r2SCAN+rVV10 run on beta-ZrNCl, two-dimensional structure, 1 layer finished: ionization energy = 6.93 eV
SevenNet-l3i5 (machine-learned potential) run on C (Fd-3m), F at a substitutional site, 1 in 32 finished: substitution energy = 2.84 eV
HSE03 run on AgZn2InSe4 (P1), neutral Zn vacancy (site 1 of 2), 32-atom cell (remark: doubtful: the moment doesn't fit the electron count, so bands are partly filled on this k-mesh) finished: computed widest gap near the Fermi level = 0.798 eV, computed gap between filled and empty levels = 0.000 eV, net spin moment of the cell = 1 μB, largest spin moment on one atom = 0.172 μB
HSEsol run on InAlAs2(11-20) surface (P3m1), 8.3 Å film finished: computed smallest direct gap = 2.135 eV
GGA-PBEsol run on B2 FeRh(110) surface, 8.4 Å film finished: work function = 4.93 eV
PBEsol+D3 run on rock-salt GaN (Fm-3m), (001) surface, 8.4 Å film finished: computed smallest direct gap = 1.925 eV; vs observed: bulk GaN (wurtzite, P63mc): band gap = 3.5 eV (300 K)
MACE-MPA-0 (machine-learned potential) run on In2Ga4N3As3 (P3m1), neutral missing Ga atom (site 4 of 4), 36-atom cell, from the pure elements finished: formation energy = 1.88 eV
GGA-PBE run on In3AlSbP3 (Pmm2) finished: volume = 27.2 Å³ per atom
DFT-LDA run on ZrSSe, two-dimensional structure (remark: doubtful) finished: electron affinity = 5.37 eV
PET-OMAD-S (machine-learned potential) run on CuPt-ordered Ga2AsSb (R3m) finished: formation energy = -0.19 eV per atom
r²SCAN run on PbTi2SnO6 (P4mm), F substituting for O (1-fold site), 16.7% F finished: net spin moment of the cell = 1 μB, largest spin moment on one atom = 0.845 μB
rigid-ion Morse (force field) run on MgZnO2(11-20) surface (P-6m2), 5.3 Å film finished: surface energy = 1.15 J/m²
optB88-vdW run on hcp Cu, Zn at a substitutional site, under -1.2% of biaxial strain in the (0001) plane, 6.25% Zn finished: density of states within about 0.4 eV of the Fermi level = 0.303 states/eV per atom
PET-MAD-S 1.6 (machine-learned potential) run on O1-LiTiS2, neutral Li-on-Ti antisite, 36-atom cell, from the pure elements finished: formation energy = 1.10 eV
GGA-PBE run on Ga2PAs (Pmn21), (100) surface, 7.9 Å film finished: ionization energy = 5.19 eV
r²SCAN run on WMoN (P2/m), (110) surface, 4.9 Å film finished: work function = 4.64 eV
GGA-PBEsol run on HfWTi2O8 (Cmm2), neutral missing Ti atom (site 1 of 2), 24-atom cell finished: mean outward shift of the defect site's first shell of neighbours = 0.157 Å, largest shift of a host atom = 0.243 Å
MACE-MPA-0 (machine-learned potential) run on tistarite (Ti2O3) finished: formation energy = -3.03 eV per atom; vs observed: formation enthalpy = -1537 kJ/mol (298 K)
HSE run on Ga2AlN3(11-20) surface (P3m1), 4.8 Å film finished: computed smallest direct gap = 2.507 eV; vs observed: Ga2AlN3 (alloy, P63mc): band gap = 4.09 eV (film, photoluminescence peak)
r²SCAN run on TiSiO4 (F-43m) (remark: doubtful: the cell's symmetry or starting geometry may have kept it from a lower structure) finished: volume = 20.5 Å³ per atom
GGA-PBE run on HfZr3O8 (Pmm2) finished: lattice constant a = 3.617 Å, lattice constant b = 7.233 Å, lattice constant c = 5.278 Å
MACE-MPA-0 (machine-learned potential) run on tetragonal ZrO2(100) surface, 3.6 Å film finished: surface energy = 0.82 J/m²; vs observed: ZrO2 (tetragonal, P42/nmc): mean surface energy = 0.9 J/m² (nanostructure, surface enthalpy, nanocrystalline samples, area from XRD crystallite size, oxide melt solution calorimetry)
PET-MAD-S 1.6 (machine-learned potential) run on ZrTaB2 (R-3m) finished: bulk modulus = 176 GPa
GGA-PBE run on delta′-Ti2N(001) surface, 11.0 Å film finished: surface energy = 1.94 J/m²
GGA-PBE run on PtAu(101) surface (P4/mmm), 3.7 Å film finished: density of states within about 0.2 eV of the Fermi level = 1.448 states/eV per atom
PBE+D3(BJ) run on 3R-LaCuO2 finished: computed widest gap near the Fermi level = 2.609 eV, computed gap between filled and empty levels = 2.609 eV
GGA-PBE run on Mo(110) surface, 6.7 Å film finished: mean distance to the nearest neighbour = 2.668 Å, distance between the film's outermost nuclei = 4.301 Å, shortest distance between two atoms = 2.668 Å
vdW-DF-cx run on rock-salt NaF (Fm-3m) finished: volume = 13.0 Å³ per atom; vs observed: volume = 12.44 Å³/atom (303 K, diffraction)
optB88-vdW run on beta-PbF2(111) surface, 6.8 Å film finished: computed band gap = 4.50 eV; vs observed: bulk PbF2 (cubic, Fm-3m): band gap = 5.0 eV
GGA-PBEsol run on MoPt2(001) surface (Immm), 12.4 Å film finished: work function = 5.57 eV
GGA-PBE run on parascandolaite (KMgF3), Cu dopant on a Mg site, 1 in 7 finished: lattice constant a = 4.058 Å, mean distance from the doped site to its 6 nearest neighbours = 2.059 Å, change in volume per atom = 0.584 %
PET-OMat-S (machine-learned potential) run on Ga6As3PN2 (P1) finished: volume = 18.4 Å³ per atom